First-principles data

With r2SCAN, corrected for spin-orbit coupling, we obtain for orthorhombic zinc monoantimonide (#61) a calculated E$_g$^dir of 0.64 eV.

With PBE0, we obtain for PbAg$_7$P$_3$S$_{12}$ (#14) (using the r²SCAN-relaxed structure) (remark: it relaxed far from the starting structure) a calculated E$_g$^dir of 3.34 eV.

With DFT-LDA, we obtain for thallium bismuth disulfide (#166) a volume per atom of 25.2 Å3/atom. As measured, it has a volume of 26.59 Å³/atom (295 K, diffraction).

Calculations on EuCd2P2 (P-3m1) with GGA-PBEsol yield a volume per atom of 21.9 Å3/atom.